crystal & symmetry & case & method & result & experimental value \\
\hline
Pd(BF4)F & C2/c & - & HSE06 & calculated least direct gap 3.15 eV; calculated band gap with spin-orbit coupling 3.08 eV & - \\
Au$_{4}$CaBa$_{5}$ & C2/m & - & r²SCAN & nearest neighbours (Ca–Au) 3.15 Å; nearest neighbours (Ba–Au) 3.18 Å & - \\
αII-VO$_{5}$P & - & - & r2SCAN+rVV10 & hole mass (in the ab plane) 10 m_e; hole mass (along c) 5.4 m_e & - \\
Ni6AlSb & P4/mmm & - & r²SCAN & quadrupole coupling size (Sb) 57.0 MHz; highest NQR line (Sb) 17.1 MHz & - \\
PbCuHF$_{6}$ & P$\bar{1}$ & - & r²SCAN & calculated band gap 1.14 eV & - \\
Pd$_{12}$BaSi$_{6}$ & R$\bar{3}$m & - & r²SCAN & resistivity times mean free path along worst axis 21.3 ×10⁻¹⁶ Ω m² & - \\
Ti$_{2}$P$_{2}$O$_{12}$Se & Cc & - & r²SCAN & distance to the next valence band 0.04 eV & - \\
Ga$_{5}$NiZr & P4/mmm & - & r²SCAN & shear modulus 44.2 GPa; Young's modulus 117 GPa; Poisson ratio 0.32; density 7.36 g/cm³; hydrostatic bulk modulus 111 GPa; universal anisotropy index 0.51 & - \\
AlPS$_{4}$ & I$\bar{4}$ & - & r²SCAN & nearest neighbours (P–S) 2.05 Å; nearest neighbours (Al–S) 2.27 Å & - \\
In$_{3}$AgPdNiGd$_{3}$ & P$\bar{6}$ & 155Gd Mössbauer resonance & r²SCAN & isomer shift against a source in SmPd3 (Gd) 0.36 mm/s; quadrupole coupling (Gd) 1.12 mm/s; field gradient Vzz (Gd) 2.54 ×10²¹ V/m²; field gradient's asymmetry (Gd) 0.11 & - \\
Sr2CeTa2N6 & I4/mmm & - & r²SCAN & bulk over shear modulus 1.95; longitudinal sound speed 5.81 km/s; transverse sound speed 3.21 km/s; mean sound speed 3.57 km/s; Debye temperature 432 K; minimum lattice thermal conductivity 1.1 W/(m K) & - \\
NaB$_{3}$H$_{8}$ & Pmmn & - & HSE06 & calculated least direct gap 6.21 eV; calculated band gap with spin-orbit coupling 6.12 eV & - \\
Ca5Al2 & Ibam & - & r²SCAN & states at the Fermi level 0.34 per eV per atom & - \\
CaRuBN & P4/nmm & - & r²SCAN & reflectance (450 nm) 53 %; reflectance (550 nm) 48 %; reflectance (633 nm) 59 %; reflectance (650 nm) 60 % & - \\
A-type Ho$_{2}$O$_{3}$ & - & - & r²SCAN & shear modulus 55.2 GPa; Young's modulus 149 GPa; Poisson ratio 0.35; density 9.51 g/cm³; hydrostatic bulk modulus 156 GPa; universal anisotropy index 5.3 & Ho2O3 (Ia-3): shear modulus = 66.9 GPa (ceramic, 298 K, extrapolated to zero porosity), Young's modulus = 175 GPa, Poisson's ratio = 0.29 (ceramic, 298 K, extrapolated to zero porosity), density = 8.41 g/cm³, bulk modulus = 155 GPa (powder, equation of state) \\
CuRu$_{5}$Si$_{4}$ & P4/mmm & - & r²SCAN & permittivity at 633 nm (ε1) -0.91; permittivity at 633 nm (ε2) 13 & - \\
Ga$_{3}$Zn$_{4}$PdCa$_{2}$ & P$\bar{4}$m2 & - & r²SCAN & resistivity times mean free path along worst axis 24.7 ×10⁻¹⁶ Ω m² & - \\
Ga$_{3}$Pd$_{2}$Rh$_{3}$ & Immm & - & r²SCAN & width of hyperbolic range 0.00 eV; mean interband ε2 from 800 to 2500 nm 40 & - \\
Co$_{3}$O$_{7}$P & R3m & - & HSE06 & sizes of the largest moments within atomic spheres (Co) 2.94 μB; sizes of the largest moments within atomic spheres (O) 0.15 μB & - \\
Ir$_{2}$MgCa$_{2}$ & Immm & - & r²SCAN & magnetisation 0.059 T; spin polarisation at Fermi level -24 % & - \\
Ta2NiPd6 & P42/mnm & - & r²SCAN & formation energy -0.40 eV per atom & - \\
AlNi$_{2}$La$_{2}$ & Immm & - & r²SCAN & bulk modulus 73 GPa & - \\
Ru$_{4}$TiZr$_{3}$ & Pmmm & - & r²SCAN & resistivity times mean free path along worst axis 18.4 ×10⁻¹⁶ Ω m² & - \\
Ti3TeCl7 & P3m1 & - & r2SCAN+U+rVV10 & elastic constant (C11) 54.3 GPa; elastic constant (C12) 11.0 GPa; elastic constant (C13) 3.7 GPa; elastic constant (C33) 18.3 GPa; elastic constant (C44) 3.2 GPa; elastic constant (C14) -0.6 GPa & - \\
Zn$_{4}$NiLu & P$\bar{6}$m2 & - & r²SCAN & width of hyperbolic range 0.00 eV; mean interband ε2 from 800 to 2500 nm 40 & - \\
Zn$_{3}$CuSc & P2$_{1}$/m & - & r²SCAN & colour CIELAB (L*) 81; colour CIELAB (a*) 0.00; colour CIELAB (b*) 3; colour CIELAB (C*) 3 & - \\
UK$_{2}$OS$_{3}$ & Immm & - & r2SCAN+rVV10 & mean electron effective mass 4.80 electron masses & - \\
InAu$_{2}$Ba$_{5}$ & I4/mcm & - & r²SCAN & states at the Fermi level per eV per atom of its element (Ba 5d) 0.91; states at the Fermi level per eV per atom of its element (Au 5d) 0.039; states at the Fermi level per eV per atom of its element (In 5s) 0.025; states at the Fermi level per eV per atom of its element (In 5p) 1.23 & - \\
AuRhBa$_{3}$ & P2$_{1}$/m & - & r²SCAN & elastic constant (C11) 32.6 GPa; elastic constant (C12) 14.5 GPa; elastic constant (C13) 15.2 GPa; elastic constant (C22) 38.2 GPa; elastic constant (C23) 16.7 GPa; elastic constant (C33) 20.8 GPa & - \\
BiAuS2 & Pm & - & r2SCAN+rVV10 & hole mass (at 4° from the normal to the ab plane) 0.41 m_e; hole mass (along b) 3.0 m_e; hole mass (at 4° from a) 5.4 m_e & - \\
SrY2Se4 & Cmcm & - & r2SCAN+rVV10 & shear modulus 29.8 GPa; Young's modulus 76.4 GPa; Poisson ratio 0.28; density 4.99 g/cm³; hydrostatic bulk modulus 58.8 GPa; universal anisotropy index 0.38 & SrY2Se4 (CaFe2O4 type, Pnma): density = 5 g/cm³ (X-ray density) \\
AgPdZr$_{4}$ & P4/mmm & - & r²SCAN & interband ε2 (3 eV) 13; interband ε2 (5 eV) 8.6 & - \\